Computed values

Ti2(CN2)N2 (Immm, orthorhombic), He interstitial; r²SCAN (remark: in a cell of 14 atoms); Eb of one added He atom -0.14 eV; volume occupied by a single inserted He atom 0.7 Å3
TiTaAuB (Cmcm, orthorhombic); r²SCAN; average volume per atom 14 Å3/atom
RbK2SeF (Pna21), (100) surface; r²SCAN; valence band maximum below the vacuum level 2.4 eV
Tm2Rh3Ge5 (C2/c); r²SCAN; average volume per atom 17 Å3/atom
chalcopyrite BeCN2; r²SCAN+rVV10; density ρ 3.35 g/cm^3; energy relative to competing phases 112 meV atom⁻¹; atomisation energy per atom 5.83 eV atom⁻¹
BeAl2C2 (P6_3/mmc, hexagonal); HSE; theoretical energy band gap 0.7 eV
Bi(HSeO3)(SeO3) (Cc, monoclinic); r²SCAN+rVV10; separation between the STH level and the top of the valence band 1.74 eV; EST (hole) 0.57 eV
Ir3AsP (I4/mmm, tetragonal); r²SCAN; density ρ 13.18 g/cm^3; energy relative to competing phases 153 meV atom⁻¹; atomisation energy per atom 5.82 eV atom⁻¹; total density of states (TDOS) at EF 0.34 per eV per atom
Rh6In3SbS4 (P2/m, monoclinic); HSE; formation energy from the elements -0.7 eV atom⁻¹
Hf29TiO32N18 (Cm, monoclinic); r²SCAN (remark: the magnetic order is undecided); maximum magnetic moment on an individual atom 1.16 μB
LiNb3O8 (P-421m); r²SCAN; formation energy from the elements -2.9 eV atom⁻¹
SnTe (Pnma, orthorhombic); r²SCAN+rVV10; density ρ 6.31 g/cm^3; energy relative to competing phases 14 meV atom⁻¹; atomisation energy per atom 3.22 eV atom⁻¹ [experiment: SnTe (Fm-3m): cohesive energy = 568 kJ/mol (heats of formation); SnTe (cubic, Fm-3m): density = 6.445 g/cm³ (298 K)]
Na3Ba4CuTe4F4 (P-42m); r²SCAN+rVV10; formation energy from the elements -2.4 eV atom⁻¹
(110)-oriented La3CTe surface (Pm-3m, cubic); r²SCAN+rVV10; γ_surf 0.8 J m-2
MgAl3GeAsTe2 (P2_1, monoclinic); derived from a search for surface states (r²SCAN); fraction of the bulk semilocal band gap retained at the surface 88 %
Hf3AsN3 (C2/m); r²SCAN; shear modulus 86 GPa; modulus of elasticity 219 GPa
Ba3Ge4Te (I4/mcm, tetragonal); evGW0; theoretical energy band gap 1.2 eV
Ni2CuAl (P-3m1, trigonal); r²SCAN; B0 185 GPa
InCrNbO7 (P3, trigonal); DD-r²SCANH with spin-orbit coupling; theoretical energy band gap 3.6 eV
benitoite-type BaSi4O9; an estimate of Ce³⁺'s light (PBEsol ΔSCF and a learned potential's force constants, scaled to measurement); predicted energy of the 5d–4f luminescence of Ce³⁺ 3.47 eV
MoSn15Ge16Si31N (P1); HSE; theoretical energy band gap 0.3 eV
Sc2Ru4SnTe (P4/mmm, tetragonal); r²SCAN; shear modulus 109 GPa; modulus of elasticity 275 GPa
Li6TeS2 (P3_112, trigonal); HSE; theoretical smallest direct band-gap energy Eg,dir 3.56 eV; theoretical electronic band gap Eg with SOC included 3.35 eV; density ρ 2.45 g/cm^3; energy relative to competing phases 36 meV atom⁻¹
Sr3AlZrTaO9 (P3m1, trigonal); r²SCAN; average volume per atom 13 Å3/atom